Crystal	Space group	Case	Method	Result	observed
Ge₃Si₇	Cm	substitutional As on the Si site (site 6 of 7), 1 in 21	PET-OMAD-S (machine-learned potential)	ΔE_sub 0.4 eV	-
MgZnO₂ (magnesium zinc oxide)	R3̄m	(112̄0) surface plane, 7.5 Å film	PW91	theoretical Eg (direct) 0.879 eV	MgZnO2 (alloy, P63mc): band gap 4.5 eV (film)
lautite (CuAsS)	Pnma	neutral As self-interstitial, 24-atom cell, from the pure elements	LDA	E_f 2.3 eV	-
AlSb	P3m1	Zn substituting for Al, 1 in 18	LDA	theoretical largest spacing between adjacent energy levels near the Fermi level 0.845 eV; theoretical HOMO-LUMO energy gap ΔEHL 0.000 eV	undoped AlSb (zincblende, F-43m): band gap 1.6 eV (0 K)